DFT results

cubic CoFeNbSi in F-43m, #216 by BEEF-vdW → bulk modulus B0 217 GPa
hexagonal BeNaP in P6_3/mmc, #194 by r2SCAN → E_f -0.59 eV/atom
triclinic Cd2S3SeZn2 in P1, #1 by GLLB-SC → direction-averaged hole mass mh (harmonic mean) 0.471 m0
tetragonal Au3PS4 in I-42m, #121 by PET-OMAD-S (machine-learned potential) (remark: without LO-TO splitting) → highest Γ-point phonon frequency 427 cm-1
orthorhombic Co3HfIn3Zn3Zr2 in Imm2, #44, (001) in-plane biaxial strain of +1.5%, no out-of-plane cell relaxation by r2SCAN (remark: without LO-TO splitting) → highest Γ-point phonon frequency 221 cm-1
orthorhombic LaMgNO in Pmc2_1, #26 by r2SCAN → CBM effective mass 0.38 m0
NbMoSe3Te in P3m1 by LDA → density of electronic states g(E) within roughly 0.2 eV on either side of the Fermi level 0.516 states/eV per atom
monoclinic AgSbSe in C2/m, #12, fixed AgSbTe cell by PBEsol (remark: doubtful: a control may not isolate what it is meant to, or may not be quite as described) → lowest q = 0 optical phonon frequency ν_opt (minus sign if imaginary) 22.41 cm-1
Mg6NbV2Pb3 in C2/m by HSE06 → atomic volume 20.7 Å³ per atom
hexagonal Au5Mn in P-62m, #189 by r2SCAN (remark: without LO-TO splitting) → highest Γ-point phonon frequency 160 cm-1
monoclinic Fe2O5 in C2/m, #12 by LDA (remark: not the ground state) → magnetization M 0.20 μB/atom
hexagonal BaINSr in P6_3mc, #186 by r2SCAN → ρ_calc 5.162 g/cm3, average nearest-neighbour interatomic distance 2.910 Å, unit-cell edge length a 4.101 Å, unit cell dimension c 16.16 Å, average Ba-site bond length (3 nearest neighbors) 2.768 Å
tetragonal PdPtTiZn in I-4m2, #119, fixed ScPtPdZn cell by PBEsol → room-temperature resistivity 62.6 μΩ-cm
tetragonal S4SeSn5 in I4/mmm, #139 by PBEsol → bulk modulus B0 60 GPa
monoclinic magnesium antimonate (MgSb2O6) in C2/m, #12 by HSE06 → theoretical minimum direct band gap 3.313 eV, direction-averaged hole mass mh (harmonic mean) 3.976 m0, GH 49.86 GPa, Hill Young's modulus EH 130.2 GPa, Poisson's ratio from the Hill-averaged bulk and shear moduli 0.305, speed of sound (longitudinal, polycrystalline) 5.716 km/s; vs experiment: MgSb2O6 (P42/mnm): optical gap 4.05 eV (the middle of three measurements from 3.86 to 4.3 eV, at an unstated temperature)
AgLiHgSiSe4 in I-4 by PBEsol → E_f -0.47 eV/atom
trigonal CHfNbZn in P-3m1, #164 by PBEsol → lowest q = 0 optical phonon frequency ν_opt (minus sign if imaginary) 52.08 cm-1, phonon resistivity ρph perpendicular to c at T = 300 K 61.71 μΩ-cm, ρph(300 K) along c 140.4 μΩ-cm, λe-ph 0.925, electron mean free path λ (300 K) 2.370 nm
BaCuP in P63/mmc by r2SCAN → lowest q = 0 optical phonon frequency ν_opt (minus sign if imaginary) 72.35 cm-1
tetragonal Cd3LaLuSc in I4/mmm, #139 by MACE-MPA-0 (machine-learned potential) → GH 23.58 GPa, Hill Young's modulus EH 61.87 GPa, elastic stiffness constant C11 97.47 GPa, elastic stiffness constant C12 12.12 GPa, elastic stiffness constant C13 50.08 GPa, elastic stiffness constant C33 79.74 GPa
rhombohedral Bi2S4Sr3Te2 in R-3m, #166 by HISS → theoretical minimum direct band gap 1.746 eV
triclinic As4S7 in P-1, #2 by r²SCAN+D3(BJ) (remark: without LO-TO splitting) → highest Γ-point phonon frequency 469 cm-1
orthorhombic B3InPSb3 in Pmm2, #25 by HSE06 → atomic volume 20.5 Å³ per atom
monoclinic Al2SSeTe in Cc, #9, fixed Ga2TeSSe cell by r2SCAN → lowest q = 0 optical phonon frequency ν_opt (minus sign if imaginary) 54.52 cm-1, mean clamped-ion dielectric constant 4.923, orientationally averaged refractive index in the long-wavelength limit 2.219
tetragonal AuNb2Pt in I4/mmm, #139 by r²SCAN+rVV10 → density of electronic states g(E) within roughly 0.2 eV on either side of the Fermi level 0.616 states/eV per atom, mean Fermi speed 5.796 10⁵ m/s, direction-averaged ωp 6.151 eV, basal-plane Drude plasma energy ħω_p 6.298 eV, intraband plasma frequency ωp (E ∥ c) 5.845 eV, direction-averaged ρλ 8.975 10⁻¹⁶ Ω m²